First-principles data

tetragonal TlCuO in I4/mmm, tetragonal
functional: DFT (r2SCAN)
density: 8.34 g/cm³
cohesive energy: 3.50 eV/atom

tetragonal Sr2FeO4 in P4/nmm, tetragonal
functional: r2SCAN+U+rVV10
density: 4.94 g/cm³
states at Fermi level: 0.108 per eV per atom

hexagonal Mo4SiP3 in P-6m2, hexagonal
functional: DFT (r2SCAN)
shear modulus: 132 GPa
Young's modulus: 330 GPa

CaGa2O4 in Fd-3m
functional: r2SCAN+rVV10
volume: 11.6 Å³ per atom
lab value: CaGa2O4 (P21/c): volume = 13.29 Å³/atom (diffraction)

tetragonal BaRh2Sb2 in P4/nmm, tetragonal
functional: r2SCAN+rVV10
net magnetic moment: 0.07 μB per atom

trigonal CeAl2Si2 in P-3m1, trigonal
functional: DFT (r2SCAN)
density: 3.92 g/cm³
energy above competing phases: -1 meV/atom
cohesive energy: 4.52 eV/atom
states at Fermi level: 0.47 per eV per atom

cubic GdIn3 in Pm-3m, cubic
functional: DFT (r2SCAN)
volume: 24.8 Å³ per atom

orthorhombic SiH2F2 in Fmm2, orthorhombic
functional: r2SCAN+D4
volume: 12.9 Å³ per atom

tetragonal cesium hydride (CsH) in I4_1/amd, tetragonal, without spin polarization
functional: r2SCAN+rVV10
formation energy: -0.19 eV per atom
lab value: CsH (Fm-3m): formation enthalpy = -49.91 kJ/mol

orthorhombic yttrium(III) selenide (Y2Se3) in Pnma, orthorhombic, without spin polarization
functional: DFT (r2SCAN)
formation energy: -2.17 eV per atom

Na3La3Mo20S46 in P1, compare: mixture
functional: RPBE against the same mixture
energy in RPBE above the mixture of its competing phases: 29 meV per atom

orthorhombic Li2Hg2O3 in Fmm2, orthorhombic, without spin polarization
functional: DFT (r2SCAN)
calculated band gap: 2.68 eV

chalcopyrite copper aluminum disulfide
functional: hybrid DFT (HSE06)
calculated least direct gap: 3.15 eV
density: 3.44 g/cm³
energy above competing phases: -89 meV/atom
lab value: band gap = 3.5 eV (chalcopyrite, direct), density = 3.45 g/cm³

orthorhombic BaGa2Te4 in Cccm, orthorhombic
functional: hybrid DFT (HSE06)
calculated least direct gap: 1.34 eV

tetragonal CdFeF4 in I4_1/a, tetragonal
functional: r2SCAN+U
density: 5.42 g/cm³
energy above competing phases: 45 meV/atom

NiRuGa2 in Fm-3m
functional: DFT (r2SCAN)
calculated band gap: 0.00 eV

cubic GeSiF8 in P-43m, cubic
functional: hybrid DFT (HSE06)
calculated band gap: 8.84 eV

cubic TlSbO3 in I4_132, cubic
functional: r2SCAN+rVV10
net magnetic moment: 0.00 μB per atom

VFeRh in I4mm
functional: DFT (r2SCAN)
largest atomic moment: 2.87 μB
magnetisation: 0.00 T
size of the spin polarisation at Fermi level: 0.0 %

rhombohedral Zr2Al4C5 in R-3m, rhombohedral
functional: DFT (PBE)
net magnetic moment: 0.00 μB per atom

KLaMgMoO6 in F-43m
functional: DFT (r2SCAN)
density: 5.35 g/cm³
cohesive energy: 5.66 eV/atom

tetragonal CsAgFeF6 in P4/nmm, tetragonal
functional: r2SCAN+U
calculated least direct gap: 0.68 eV

trigonal HfBBi in P-3m1, trigonal
functional: r2SCAN+D4
net magnetic moment: 0.00 μB per atom

Cs5GdTe4 in Pmmn
functional: DFT (PBE)
net magnetic moment: 0.70 μB per atom